DFT results

Within PET-MAD-S 1.6 (machine-learned potential), Ca3PSb (space group Pmm2) (-2.25% (010) biaxial strain) (remark: without LO-TO splitting) is found to have a highest optical phonon frequency at Γ of 283 cm^-1.
Within EAM (force field), the Ti-Mo-Co compound TiMoCo6 (space group P-6m2) (remark: without LO-TO splitting) is found to have a highest optical phonon frequency at Γ of 320 cm^-1.
Ba2MgCrO6 (barium magnesium chromium oxide) (space group P4/mmm) was studied in CHGNet 0.3.0 (machine-learned potential) (remark: without LO-TO splitting), where its highest optical phonon frequency at Γ equals 616 cm^-1.
Within r2SCAN+D3(BJ)-ATM, 1T-hafnium(IV) sulfide (space group P-3m1) (remark: without LO-TO splitting) is found to have a highest optical phonon frequency at Γ of 334 cm^-1. In experiments on HfS2 (P-3m1), the highest zone-centre phonon is 338 cm⁻¹ (Raman at room temperature).